Compound; Symmetry; Case; Theory; Result; measured
RuCuAg; I4mm; +1% biaxial strain in the (110) plane; GGA-PBEsol; "lattice constant a 2.617 Å; c-axis length 12.17 Å; mass per unit volume 10.86 g cm⁻³; average distance from each atom to its closest neighbor 2.609 Å; shortest center-to-vertex distance in the Ag coordination polyhedron 2.617 Å; longest Ag–X distance (X = first-shell neighbor) 2.887 Å"; -
ordered Hf0.5Zr0.5O2; R-3m; P = 4 GPa; GGA-PBEsol; "lattice constant a 3.554 Å; c-axis length 17.42 Å; mass per unit volume 8.726 g cm⁻³; average distance from each atom to its closest neighbor 2.172 Å; shortest center-to-vertex distance in the O coordination polyhedron 2.168 Å; longest O–X distance (X = first-shell neighbor) 2.186 Å"; -
Er2La3Mn2; C2/c; -; GGA-PBE; "lattice constant a 16.53 Å; lattice constant b 6.658 Å; c-axis length 7.180 Å; conventional-cell β 97.10 deg"; -
Ga6N8SiZn; Pm; P = 6 GPa; GGA-PBEsol; "lattice constant a 5.450 Å; lattice constant b 3.109 Å; c-axis length 10.19 Å; mass per unit volume 6.003 g cm⁻³; average distance from each atom to its closest neighbor 1.867 Å; shortest center-to-vertex distance in the N coordination polyhedron 1.709 Å"; -
Pb2NiWO6; Fm-3m; -; PBE+U; lattice constant a 8.056 Å; a = 7.977 Å (cubic perovskite, 298 K, synthesised at high pressure, X-ray powder diffraction)
trigonal tellurium; P3121; (0001)-plane biaxial strain: -1%; GGA-PBE; "lattice constant a 4.465 Å; c-axis length 5.998 Å; mass per unit volume 6.137 g cm⁻³; average distance from each atom to its closest neighbor 2.900 Å; shortest center-to-vertex distance in the Te coordination polyhedron 2.900 Å; longest Te–X distance (X = first-shell neighbor) 3.479 Å"; "unstrained Te (hexagonal-rhombohedral, metallic, P3121): density 6.24 g/cm³; unstrained Te (trigonal (A8), P3121): a = 4.457, c = 5.927 Å"
10H-ZnS; P63mc; started as P63mc; r²SCAN; "lattice constant a 3.809 Å; c-axis length 31.12 Å; mass per unit volume 4.138 g cm⁻³; average distance from each atom to its closest neighbor 2.333 Å; smallest separation between any zinc atom and another atom 2.332 Å"; "a = 3.824, c = 31.2 Å (wurtzite 10H); ZnS (α (hexagonal), P63mc): density 4.09 g/cm³ (theoretical density)"
alpha-elemental tin; -; -; GGA-PBEsol; "lattice constant a 6.542 Å; mass per unit volume 5.633 g cm⁻³; average distance from each atom to its closest neighbor 2.833 Å; smallest separation between any tin atom and another atom 2.833 Å"; a = 6.489 Å (alpha), density 5.75 g/cm³ (grey tin, 293 K)
rhombohedral elemental antimony; -; (0001)-plane biaxial strain: -1%; GGA-PBE; "lattice constant a 4.333 Å; c-axis length 11.67 Å; mass per unit volume 6.392 g cm⁻³; average distance from each atom to its closest neighbor 2.938 Å; shortest center-to-vertex distance in the Sb coordination polyhedron 2.938 Å; longest Sb–X distance (X = first-shell neighbor) 2.938 Å"; "unstrained Sb (trigonal, R-3m): a = 4.307, c = 11.273 Å; unstrained Sb (α (rhombohedral), R-3m): density 6.697 g/cm³ (299 K)"
Se6Sn2Ta; P-3m1; -; PBE+D3(BJ); "lattice constant a 3.709 Å; c-axis length 18.20 Å; mass per unit volume 6.831 g cm⁻³; average distance from each atom to its closest neighbor 2.679 Å; shortest center-to-vertex distance in the Se coordination polyhedron 2.646 Å; longest Se–X distance (X = first-shell neighbor) 2.697 Å"; -
ClDyO4Y2; P4/mmm; -; GGA-PBE; "lattice constant a 3.917 Å; c-axis length 9.011 Å; mass per unit volume 5.282 g cm⁻³; average distance from each atom to its closest neighbor 2.362 Å"; -
ordered In0.2Ga0.4Al0.4Sb; R3m; -; GGA-PBEsol; "lattice constant a 4.397 Å; c-axis length 53.85 Å; mass per unit volume 5.067 g cm⁻³; average distance from each atom to its closest neighbor 2.671 Å; shortest center-to-vertex distance in the In coordination polyhedron 2.755 Å; longest In–X distance (X = first-shell neighbor) 2.814 Å"; -
B2 RuAl; Pm-3m; -; GGA-PBEsol; "lattice constant a 2.976 Å; mass per unit volume 8.069 g cm⁻³; average distance from each atom to its closest neighbor 2.577 Å"; a = 2.992 Å (diffraction), density 7.87 g/cm³ (CsCl type (B2), theoretical density)
MnSeTe3Zn3; Amm2; P = 1 GPa; GGA-PBEsol; "lattice constant a 4.232 Å; lattice constant b 8.355 Å; c-axis length 11.92 Å; mass per unit volume 5.618 g cm⁻³; average distance from each atom to its closest neighbor 2.527 Å; shortest center-to-vertex distance in the Te coordination polyhedron 2.582 Å"; -
Cd2AlNbS6; R3; -; GGA-PBE; "lattice constant a 6.388 Å; c-axis length 18.36 Å; mass per unit volume 4.122 g cm⁻³; average distance from each atom to its closest neighbor 2.413 Å; shortest center-to-vertex distance in the Al coordination polyhedron 2.399 Å; longest Al–X distance (X = first-shell neighbor) 2.479 Å"; -
CN3Nb2Ti2; Cmmm; ε_[001] = -0.75%, uniaxial; GGA-PBEsol; "lattice constant a 6.125 Å; lattice constant b 8.667 Å; c-axis length 3.034 Å; mass per unit volume 6.918 g cm⁻³; average distance from each atom to its closest neighbor 2.134 Å; shortest center-to-vertex distance in the N coordination polyhedron 2.157 Å"; -
PbZrO3 (lead(II) zirconate); Pnma; -; GGA-PBEsol; "lattice constant a 5.831 Å; lattice constant b 8.224 Å; c-axis length 5.811 Å; mass per unit volume 8.257 g cm⁻³; average distance from each atom to its closest neighbor 2.186 Å; shortest center-to-vertex distance in the Zr coordination polyhedron 2.099 Å"; PbZrO3 (Pbam): density 8.3 g/cm³
YCuCoP2; I-4m2; -; GGA-PBE; "lattice constant a 3.862 Å; c-axis length 9.669 Å; mass per unit volume 6.295 g cm⁻³; average distance from each atom to its closest neighbor 2.431 Å; shortest center-to-vertex distance in the Y coordination polyhedron 2.973 Å; longest Y–X distance (X = first-shell neighbor) 3.094 Å"; -
PbSn2Se3; P-3m1; -; GGA-PBE; "lattice constant a 4.317 Å; c-axis length 10.60 Å; mass per unit volume 6.615 g cm⁻³; average distance from each atom to its closest neighbor 3.043 Å"; -
KMgSb; P4/nmm; -; GGA-PBE; "lattice constant a 4.840 Å; c-axis length 8.346 Å; mass per unit volume 3.145 g cm⁻³; average distance from each atom to its closest neighbor 3.177 Å"; a = 4.812, c = 8.202 Å
ZnSO4 (zinc(II) sulfate); F-43m; P = 3 GPa; GGA-PBE; "lattice constant a 7.761 Å; mass per unit volume 2.294 g cm⁻³; average distance from each atom to its closest neighbor 1.537 Å; shortest center-to-vertex distance in the O coordination polyhedron 1.466 Å; longest O–X distance (X = first-shell neighbor) 1.466 Å; (V − V0)/V0 -3.705 %"; ZnSO4 (zinkosite, Pnma) at ambient pressure: density 3.883 g/cm³ (298 K)
Fe2Ta; Fd-3m; -; GGA-PBEsol; "lattice constant a 6.702 Å; mass per unit volume 12.91 g cm⁻³; average distance from each atom to its closest neighbor 2.506 Å"; -
moschelite (dimercury diiodide); -; -; r2SCAN+D3(BJ); "lattice constant a 4.939 Å; c-axis length 11.77 Å; mass per unit volume 7.576 g cm⁻³; average distance from each atom to its closest neighbor 2.697 Å; smallest separation between any mercury atom and another atom 2.626 Å"; a = 4.93, c = 11.64 Å (D3_1 type), density 7.7 g/cm³ (tetragonal, X-ray density)
Sn2S3Se; Imm2; +1.2% uniaxial strain along [100]; r²SCAN; "lattice constant a 7.514 Å; lattice constant b 7.525 Å; c-axis length 10.49 Å; mass per unit volume 4.621 g cm⁻³; average distance from each atom to its closest neighbor 2.598 Å; shortest center-to-vertex distance in the Sn coordination polyhedron 2.571 Å"; -
ordered Sn0.125Ge0.875; R3m; -; GGA-PBEsol; "lattice constant a 4.091 Å; c-axis length 40.17 Å; mass per unit volume 5.367 g cm⁻³; average distance from each atom to its closest neighbor 2.476 Å; shortest center-to-vertex distance in the Sn coordination polyhedron 2.570 Å; longest Sn–X distance (X = first-shell neighbor) 2.641 Å"; -
S6SeZn7; Imm2; (001)-plane biaxial strain: -1%; r²SCAN; "lattice constant a 3.798 Å; lattice constant b 26.61 Å; c-axis length 5.486 Å; mass per unit volume 4.366 g cm⁻³; average distance from each atom to its closest neighbor 2.333 Å; shortest center-to-vertex distance in the Zn coordination polyhedron 2.321 Å"; -
Cu2NiSn; Cmcm; (001)-plane biaxial strain: +0.5%; GGA-PBE; "lattice constant a 5.396 Å; lattice constant b 9.667 Å; c-axis length 4.311 Å; mass per unit volume 8.995 g cm⁻³; average distance from each atom to its closest neighbor 2.595 Å; shortest center-to-vertex distance in the Ni coordination polyhedron 2.642 Å"; -
Cu2InGaO4; P-3m1; at 3 GPa; GGA-PBEsol; "lattice constant a 3.107 Å; c-axis length 11.53 Å; mass per unit volume 6.473 g cm⁻³; average distance from each atom to its closest neighbor 1.890 Å; shortest center-to-vertex distance in the Ga coordination polyhedron 2.032 Å; longest Ga–X distance (X = first-shell neighbor) 2.032 Å"; -
SnSSe; Cm; +0.8% biaxial strain in the (001) plane; PBE+D3(BJ); "lattice constant a 13.11 Å; lattice constant b 7.566 Å; c-axis length 5.871 Å; mass per unit volume 5.244 g cm⁻³; average distance from each atom to its closest neighbor 2.646 Å; shortest center-to-vertex distance in the S coordination polyhedron 2.604 Å"; -
rutile NiF2; P42/mnm; -; GGA-PBEsol; "lattice constant a 4.637 Å; c-axis length 3.043 Å; mass per unit volume 4.908 g cm⁻³; average distance from each atom to its closest neighbor 1.984 Å"; a = 4.65, c = 3.084 Å (diffraction), density 4.72 g/cm³ (pycnometry in benzene)
ordered MgGe0.5Si0.5N2; Pc; ε_[100] = +0.75%, uniaxial; DFT-LDA; "lattice constant a 5.087 Å; lattice constant b 5.347 Å; c-axis length 8.223 Å; mass per unit volume 3.873 g cm⁻³; average distance from each atom to its closest neighbor 1.834 Å; shortest center-to-vertex distance in the N coordination polyhedron 1.738 Å"; -
La2Mn2O7Si; P21212; -; PBE+U; "lattice constant a 7.956 Å; lattice constant b 7.960 Å; c-axis length 5.603 Å"; -